First-principles data

[HSE06 hybrid DFT] Li3AlP2 [P42/mcm]: volume per atom = 16.3 Å^3/atom
[r2SCAN meta-GGA] CsPuO4 [P4/mbm]: net spin moment = 0.00 μB/atom
[r²SCAN+U] LiMgVO4 [Cmcm]: volume per atom = 10.7 Å^3/atom; vs experiment: volume = 10.80 Å³/atom (293 K, diffraction)
[HSE06 hybrid DFT] Mg2TeSe [P-6m2]: theoretical bandgap energy = 1.89 eV
[DFT-LDA] claudetite (As2O3) [P21/c]: net spin moment = 0.00 μB/atom
[r2SCAN meta-GGA] LiScFe2P2 [Pmn21]: density ρ = 4.47 g/cm3, decomposition energy (negative if stable) = 64 meV atom⁻¹, crystal binding energy relative to isolated atoms = 4.42 eV/atom, total DOS at the Fermi energy = 0.33 per eV per atom
[DFT (PBE)] Li4Mo3O8 [R3m]: ΔEf = -2.04 eV/atom
[r²SCAN+U] MgFe3O2(PO4)2 [P21/c]: theoretical bandgap energy = 1.45 eV
[r2SCAN meta-GGA] ReTcCoP [I-4]: compression modulus = 252 GPa
[r2SCAN meta-GGA] Cr2SbO6 [P42/mnm]: volume per atom = 10.3 Å^3/atom
[r2SCAN meta-GGA] TlAgAlF5 [Amm2]: volume per atom = 15.7 Å^3/atom
[DFT (PBE)] RbSrVO4 [Cmcm]: density ρ = 3.86 g/cm3, decomposition energy (negative if stable) = -20 meV atom⁻¹, crystal binding energy relative to isolated atoms = 5.50 eV/atom
[DFT (PBE)] Ni5P [P4/mcc]: density ρ = 7.89 g/cm3, decomposition energy (negative if stable) = 239 meV atom⁻¹, crystal binding energy relative to isolated atoms = 4.60 eV/atom, total DOS at the Fermi energy = 1.07 per eV per atom
[HSE06 hybrid DFT] Pd2S3Br [C2/m]: theoretical direct band gap = 1.47 eV
[r2SCAN meta-GGA] NiMnS2 [P-3m1], transition: Curie: energy of the disordered local moment (DLM) state above the ordered state = 115 meV per spin, proportion of spin magnitude preserved under magnetic disorder = 103 %, pressure difference Δp (magnetically disordered minus ordered) = 1.8 GPa
[r²SCAN+U fit to orders] RbVF3 [P63/mmc], transition: Néel: Néel temperature in the mean-field approximation from a fit to the energies of magnetic configurations = 384 K, Weiss constant from a fit to ordered spin states = -387 K, spin-wave bandwidth (total-energy mapping method) = 53 meV, magnon velocity from energy mapping = 20.0 km s⁻¹; vs experiment: RbVF3 (cubic perovskite, Pm-3m): Curie-Weiss temperature = -190 K (magnetic susceptibility)
[r2SCAN meta-GGA] PdAu3Sb2 [R-3m]: volume per atom = 21.7 Å^3/atom
[r2SCAN meta-GGA] Sr2FePtO6 [R-3]: volume per atom = 12.1 Å^3/atom
[r²SCAN+rVV10] CsLaS2 [R-3m]: density ρ = 4.32 g/cm3, decomposition energy (negative if stable) = -128 meV atom⁻¹, crystal binding energy relative to isolated atoms = 4.98 eV/atom
[r2SCAN meta-GGA] LaFeNi4 [P63/mmc]: volume per atom = 14.4 Å^3/atom
[DFT (PBE)] ZrBH [R-3m]: ΔEf = -0.78 eV/atom
[r²SCAN+U] Bi2FeAlO6 [C2/m]: max. atomic moment = 3.86 Bohr magnetons, Js = 0.00 T, ferromagnetic stabilization energy relative to the lowest competing magnetic order = -131 meV per magnetic atom
[r²SCAN+U] Mg2CoFeO4 [Imma]: max. atomic moment = 3.50 Bohr magnetons, Js = 1.06 T, ferromagnetic stabilization energy relative to the lowest competing magnetic order = 8 meV per magnetic atom
[DFT (PBE)] YZr [Pm-3m]: volume per atom = 27.1 Å^3/atom